At the CHGNet 0.3.0 (machine-learned potential) level, CrMoN2 (#194) (+1.2% biaxial strain in the (0001) plane) shows a volume of 9.2 Å³/atom.

According to DFT-LDA, YAlO3 (#148) has a hole mass (harmonic mean over directions) of 1.597 m_e, a shear modulus (Hill average) of 73.12 GPa, a Young's modulus (Hill average) of 194.4 GPa, an elastic constant C11 of 318.8 GPa and an elastic constant C12 of 170.2 GPa.

According to DFT (PBE), Ta3Ga (Cmmm) has a density of states within about 0.2 eV of the Fermi level of 0.908 states/eV per atom and a mean Fermi velocity of 4.084 10⁵ m/s.

At the HSE03 level, CuAlC2O6 (#148) (-1.5% biaxial strain in the (0001) plane) shows a calculated band gap of 3.10 eV.

According to DFT (PBE), Ti4CrC5 (#166) (-1.5% biaxial strain in the (0001) plane) (remark: doubtful) has a density of states within about 0.2 eV of the Fermi level of 0.256 states/eV per atom, a spin polarisation near the Fermi level of 4.28 % and a largest spin moment on one atom of 0.275 μB.

At the SevenNet-0 (machine-learned potential) level, Sr2SbNbO6 (#25) (remark: without LO-TO splitting) shows a highest zone-center phonon of 735 cm-1.

At the DFT (PBE) level, Ba2ZrPbO6 (P4/mmm) (P4/mmm order with 67% unlike pairs) shows an energy relative to the Fm-3m order of 7.054 meV/atom.

At the DFT (PBEsol) level, Nb4AlC3 (#194) (+1.5% uniaxial strain along [1-100]) shows a density of states within about 0.4 eV of the Fermi level of 0.290 states/eV per atom, an energy relative to the unstrained cell of 3.199 meV/atom and a uniaxial stress, positive in tension of 5.502 GPa.

According to r2SCAN meta-GGA, Sr2ZrTiO6 (#87) (-0.75% uniaxial strain along [110]) has a volume of 12.9 Å³/atom.

At the rigid-ion Morse (force field) level, TiSiO4 (P2) (remark: without LO-TO splitting) shows a highest zone-center phonon of 1028 cm-1.

At the DFT (PBE) level, Au2PbPSb (#38) (+3% biaxial strain in the (001) plane) shows a longest distance from Sb to its first shell of neighbours of 2.648 Å and a strain normal to the (001) plane of -2.087 %.

According to MACE-MPA-0 (machine-learned potential), Pb3ZrHf2O9 (#123) has a volume of 14.5 Å³/atom.

According to DFT-LDA, ordered Sn0.5Si0.5S2 (#115) has a volume of 21.7 Å³/atom.

At the rev-vdW-DF2 level, GaScB2N4 (P3m1) shows a density of 4.336 g/cm³, a mean distance to the nearest neighbour of 1.748 Å, a lattice constant a of 2.859 Å, a lattice constant c of 10.41 Å and a mean distance from the Sc site to its 4 nearest neighbours of 2.082 Å.

Measurements on unstrained InN (P63mc) find a volume of 15.39 Å³/atom (diffraction). According to GFN1-xTB (tight binding), w-InN (-2.25% biaxial strain in the (11-20) plane) has a volume of 17.0 Å³/atom.

At the PET-OMAD-S (machine-learned potential) level, ZnO (P63mc) shows a volume of 11.8 Å³/atom.

Measurements on ZrO2 (phase not stated) find a band gap of 5.8 eV (gate oxide). At the DFT (PBE) level, rutile-type ZrO2 shows a calculated band gap of 3.55 eV.

At the PET-OMAD-S (machine-learned potential) level, HfZr2SnS8 (#12) shows a formation energy of -1.26 eV/atom.

According to r2SCAN meta-GGA, SnSi5 (#156) (+2.4% biaxial strain in the (0001) plane, other dimensions held) (remark: without LO-TO splitting) has a highest zone-center phonon of 480 cm-1.

According to PW91, Co4Al3Fe (P4/mmm) (+3% biaxial strain in the (100) plane) has a magnetic moment of 0.67 μB/atom.

According to r2SCAN meta-GGA, Co4Cu3Al7 (#156) has a density of states within about 0.4 eV of the Fermi level of 0.432 states/eV per atom, a spin polarisation near the Fermi level of -28.16 % and a largest spin moment on one atom of 1.532 μB.

According to DFT (PBE), Ge2TiSnO6 (P4mm) has a hole mass (harmonic mean over directions) of 0.765 m_e.

According to revTPSS, Os4Cd3Si3 (#12) (remark: doubtful: it includes the strain energy of another functional's geometry) has a formation energy of 0.02 eV/atom.

At the DFT (PBE) level, FeCoPt3Ni3 (#25) shows a formation energy of -0.12 eV/atom.